Computed values

CdZnSe2 (P3m1)
functional: LDA
volume: 24.4 Å³/atom

ordered Si₀.₅Ge₀.₅ (Imm2)
functional: GFN1-xTB (tight binding)
shear modulus (Hill average): 38.86 GPa
Young's modulus (Hill average): 99.69 GPa

AuSn₂ (I4/mmm), under biaxial strain of -2.4% in the (001) plane
functional: PBEsol
energy relative to the unstrained cell: 8.404 meV/atom
mean in-plane stress, positive in tension: -2.269 GPa

Mn6ZnInC2 (P4/mmm)
functional: MACE-MPA-0 (machine-learned potential)
volume: 12.1 Å³/atom

La₂MnZn₄Pb (Cmcm)
functional: PBE
net moment: 0.00 μB/atom

Ca₂HfRuO₆ (C2/m), cell parameters taken from Sr₂HfRuO₆
functional: PBE
mean distance to the nearest neighbour: 2.127 Å
mean distance from the Ca site to its 12 nearest neighbours: 2.877 Å

Li₂SrGa₂ (I4/mmm)
functional: PBE
volume: 22.4 Å³/atom

MoSSe (P6̄m2)
functional: PW91
calculated band gap: 0.65 eV
lab value: MoSSe (Janus 1H monolayer, P3m1): optical gap 1.75 eV (monolayer, 77 K, photoluminescence)

Li₃PO₄ (Pnma), under biaxial strain of -2% in the (001) plane
functional: PBEsol
lattice constant a: 10.27 Å
lattice constant b: 5.982 Å
lattice constant c: 4.992 Å
density: 2.508 g/cm³
mean distance to the nearest neighbour: 1.682 Å
shortest distance from O to its first shell of neighbours: 1.544 Å
lab value: Li3PO4 (Pnma): a = 10.53, b = 6.12, c = 4.93 Å (diffraction, on the paper's own axes); unstrained Li3PO4 (orthorhombic (S1_2), Pnma): density 2.45 g/cm³

MgCdHgSe₃ (P3m1)
functional: r2SCAN+rVV10
shear modulus (Hill average): 14.49 GPa
Young's modulus (Hill average): 39.79 GPa
elastic constant C11: 77.32 GPa
elastic constant C12: 42.91 GPa
elastic constant C13: 37.33 GPa

Ti₃Pd₃GeSi₂ (P6̄2m)
functional: PBEsol
density of states within about 0.2 eV of the Fermi level: 0.529 states/eV per atom

BaPbO₃ (Imma), -1.5% uniaxial deformation along [100]
functional: r2SCAN
lattice constant a: 5.962 Å
lattice constant b: 8.573 Å
lattice constant c: 6.156 Å
density: 8.286 g/cm³
mean distance to the nearest neighbour: 2.275 Å
shortest distance from O to its first shell of neighbours: 2.167 Å
lab value: BaPbO3 (Imma): a = 6.007, b = 8.476, c = 6.063 Å (diffraction, on the paper's own axes); unstrained BaPbO3 (perovskite type): density 8.352 g/cm³ (X-ray cell volume)

SnNiF₄ (C2/c)
functional: PBE+U
volume: 15.9 Å³/atom

Cd2BeS2Se (P3m1)
functional: PBEsol
remark: without LO-TO splitting
top optical phonon: 595 cm-1

PbS, freestanding sheet
functional: GLLB-SC
mean electron mass: 0.18 m_e

ordered Hg₀.₅Zn₀.₅Te (R3m)
functional: PET-OMat-S (machine-learned potential)
volume: 33.1 Å³/atom

Cd₄Mn₂S₃Se₃ (P3m1)
functional: PBEsol
energy of formation: -0.48 eV/atom

InCuO (Cmme)
functional: LDA
remark: doubtful: it includes the strain energy of another functional's geometry
energy of formation: -0.56 eV/atom

MgCuPCl (Pmm2), 3 GPa
functional: r2SCAN
density of states within about 0.2 eV of the Fermi level: 0.215 states/eV per atom
mean Fermi velocity: 5.043 10⁵ m/s

V2O5, sheet
functional: PBE
electron affinity: 6.68 eV

BaSrZrNbO₆ (F4̄3m)
functional: PBE
density of states within about 0.2 eV of the Fermi level: 0.219 states/eV per atom

MgZn₅O₆ (P3m1), +2% uniaxial deformation along [11̄00]
functional: r2SCAN
volume: 11.9 Å³/atom

Ca₂AgPb (Amm2)
functional: PET-MAD-S 1.6 (machine-learned potential)
bulk modulus: 34 GPa

CaAg2O2 (I41/amd)
functional: PBEsol
volume: 15.1 Å³/atom

SrAuNiSn₂ (P4/nmm)
functional: PBE
volume: 23.0 Å³/atom

CaCu5-type LaCo5 (P6/mmm), +2% biaxial strain in the (0001) plane, other dimensions held
functional: vdW-DF2
density of states within about 0.2 eV of the Fermi level: 1.712 states/eV per atom
spin polarisation near the Fermi level: -81.58 %
largest spin moment on one atom: 1.478 μB
lab value: unstrained LaCo5 (P6/mmm): ordered moment 1.6 μB (for Co, 293 K, time-of-flight neutron powder diffraction)

ordered Mg₀.₅Cd₀.₅Te (R3m), under biaxial strain of +0.75% in the (0001) plane
functional: PBEsol
lattice constant a: 4.613 Å
lattice constant c: 22.20 Å
density: 4.773 g/cm³
mean distance to the nearest neighbour: 2.799 Å
shortest distance from Te to its first shell of neighbours: 2.792 Å
longest distance from Te to its first shell of neighbours: 2.822 Å

SrCo₄C (Pnma)
functional: PBE
volume: 13.1 Å³/atom

cubic MoO₃, cell parameters taken from OsO₃
functional: LDA
shear modulus (Hill average): 128.1 GPa
Young's modulus (Hill average): 335.7 GPa
elastic constant C11: 738.8 GPa
elastic constant C12: 73.32 GPa
elastic constant C44: 58.88 GPa
Poisson's ratio (Hill average): 0.310

PbFCl-type CaHBr, +2% biaxial strain in (001), no Poisson relaxation
functional: HSE06
calculated smallest direct gap: 5.041 eV

BaCO₃ (C2/m)
functional: MACE-MPA-0 (machine-learned potential)
volume: 16.5 Å³/atom
lab value: BaCO3 (Pnma): volume 15.23 Å³/atom (298 K, diffraction)

4H-CdTe
functional: HSEsol
calculated band gap: 1.48 eV
lab value: CdTe (phase not stated): band gap 1.44 eV (298 K, one of two polymorphs)